Simulation summary

We ran GGA-PBE on B substituting for N (next to 3 Hf and 3 Zr) in Hf2Zr2CN3 [R-3m] (1 in 12) and found that its density of states within about 0.4 eV of the Fermi level is 0.283 states/eV per atom.
When Ti3CN2 [P-3m1, #164] is calculated with PET-OMAD-S (machine-learned potential) (remark: without LO-TO splitting), the top optical phonon is 676 cm-1.
We ran GGA-PBEsol on B2 NiMn [Pm-3m, #221] and found that its lattice constant a is 2.870 Å, its density is 7.982 g/cm³, its mean distance to the nearest neighbour is 2.485 Å and its mean distance from Ni to its 8 nearest neighbours is 2.485 Å. Measurements on it find a = 2.98 Å (diffraction).
We ran SevenNet-l3i5 (machine-learned potential) on the (010) surface of MoPt2-type VPt2 [Immm] (5.7 Å film) and found that its surface energy is 2.01 J/m2.
When RuMo3Si8 [Cmmm, #65] is calculated with GGA-PBEsol, the lattice constant a is 6.838 Å, the lattice constant b is 14.81 Å, the lattice constant c is 3.537 Å, the density is 5.690 g/cm³, the mean distance to the nearest neighbour is 2.481 Å and the mean distance from Mo to its 8 nearest neighbours is 2.552 Å.
We ran GGA-PBEsol on the CuSn4 (110) surface [Ccce, #68] (d_slab = 5.7 Å) and found that its density of states within about 0.2 eV of the Fermi level is 0.406 states/eV per atom.
When Ir substituting for Bi in BiF5 [I4/m] (1 in 4) is calculated with PBE+D3(BJ) (remark: doubtful: the moment doesn't fit the electron count, so bands are partly filled on this k-mesh), the net spin moment of the cell is 2.657 μB and the largest spin moment on one atom is 1.401 μB.
We ran PET-MAD-S 1.6 (machine-learned potential) on the (010) surface of Ca2AgZn [Amm2] (4.0 Å film) and found that its surface energy is 0.72 J/m2.
We ran revPBE+D3(BJ) on the (110) surface of rutile GeO2 [P42/mnm] (12.5 Å film) (remark: doubtful: it includes the strain energy of another functional's geometry) and found that its surface energy is 1.30 J/m2.
We ran GGA-PBEsol on the HfVSe4 (001) surface [P2_1/c, #14] (d_slab = 6.0 Å) and found that its net moment is 0.17 μB/atom.
We ran GGA-PBE on Bi substituting for Sn in SnSi5C6 [Cm] (1 in 4) and found that its lattice constant a is 5.519 Å, its lattice constant b is 9.576 Å, its lattice constant c is 5.509 Å, its mean distance from the doped site to its 4 nearest neighbours is 2.195 Å and its change in volume per atom is 0.534 %.
We ran GGA-PBE on MgZnSe2 [P4/mmm] (remark: doubtful) and found that its density of states within about 0.2 eV of the Fermi level is 0.139 states/eV per atom.
When the point defect C_N (next to 1 P) in TiPN3 [Amm2, #38] (on 1 of 18 sublattice sites) is calculated with GGA-PBE, the substitution energy is 3.38 eV.
When hexagonal Ag2O [P-3m1, #164] is calculated with GGA-PBE, the energy of formation is 0.04 eV/atom. Experimentally, Ag2O (Pn-3m) has a formation enthalpy of -31 kJ/mol (298 K, Kubaschewski thermochemical tables).
We ran GGA-PBE on TiTaO4 [Cmmm, #65] (remark: doubtful) and found that its density of states within about 0.4 eV of the Fermi level is 0.469 states/eV per atom and its spin polarisation near the Fermi level is 40.14 %.
We ran GGA-PBEsol on the pyrite-type CdS2 (001) surface (d_slab = 9.4 Å) and found that its ionization energy is 4.95 eV.
We ran GGA-PBE on the point defect Al_Zn in ordered Mg0.5Zn0.5O [P-4m2, #115] (on 1 of 8 sublattice sites) (remark: doubtful) and found that its substitution energy is -2.47 eV.
We ran RPBE on WMoTe4 [C2/m] (remark: doubtful: it includes the strain energy of another functional's geometry) and found that its energy of formation is -0.15 eV/atom.
When Hf5Zr2N7 [C2/m, #12] is calculated with MACE-MPA-0 (machine-learned potential), the energy of formation is -1.80 eV/atom.
When an isolated sheet of ordered SnSe0.25S1.75 [P3m1, #156] (2-layer-thick film) is calculated with PBE+D3, the theoretical band gap is 1.23 eV.
When the point defect Se_Te^0 (site 1 of 2) in ordered GaTe0.5Se0.5 [P3m1, #156] (supercell of 32 atoms) is calculated with HSE06@PBE, the theoretical widest gap near the Fermi level is 0.791 eV and the theoretical gap between filled and empty levels is 0.791 eV. Experimentally, GaTe0.5Se0.5 (alloy, monoclinic, C2/m) has a band gap of 1.8 eV (nanostructure, photoluminescence).
We ran r²SCAN on the point defect Sb_Bi in Li2MgBi [P4/mmm, #123] (on 1 of 8 sublattice sites) and found that its lattice constant a is 4.340 Å, its lattice constant c is 4.399 Å, its mean distance from the doped site to its 12 nearest neighbours is 3.050 Å and its change in volume per atom is -0.847 %.
When NbSiC2 [P3m1, #156] is calculated with optB88-vdW, the density of states within about 0.4 eV of the Fermi level is 0.383 states/eV per atom.
We ran DFT-LDA on cubic ZrOS and found that its lattice constant a is 5.618 Å. As measured, it has a = 5.7 Å (cubic).
We ran optB88-vdW on the AlInO3 (10-10) surface [P6_3/mmc, #194] (d_slab = 5.6 Å) (remark: doubtful: it includes the strain energy of another functional's geometry) and found that its surface energy is 1.07 J/m2.
We ran MACE-MPA-0 (machine-learned potential) on a neutral Zn vacancy in K4ZnP2 [R-3m] (28-atom cell, from the pure elements) and found that its defect formation energy is 2.49 eV.
When the point defect Y_La in L12 LaSn3 (on 1 of 8 sublattice sites) is calculated with r²SCAN, the substitution energy is 0.60 eV.
When AlIn2GaTe3Se [Immm, #71] is calculated with GGA-PBEsol, the energy of formation is -0.27 eV/atom.
When the matlockite-type SrFBr (100) surface (d_slab = 6.3 Å) is calculated with r²SCAN, the electron affinity is 1.24 eV.
We ran DFT-LDA on a slab cut parallel to the (100) plane of ordered PtGe0.5Si0.5 (~7 Å thick ({110} of the parent tetragonal lattice)) and found that its density of states within about 0.2 eV of the Fermi level is 0.271 states/eV per atom.
When the CoFe (001) surface [Imma, #74] (d_slab = 12.1 Å) is calculated with GGA-PBE, the density of states within about 0.2 eV of the Fermi level is 0.760 states/eV per atom, the spin polarisation near the Fermi level is -58.05 % and the largest spin moment on one atom is 2.884 μB.
We ran HSE on the point defect Y_Sc^0 in YScAlN3 [P3m1, #156] (supercell of 24 atoms) and found that its theoretical widest gap near the Fermi level is 1.362 eV and its theoretical gap between filled and empty levels is 1.362 eV.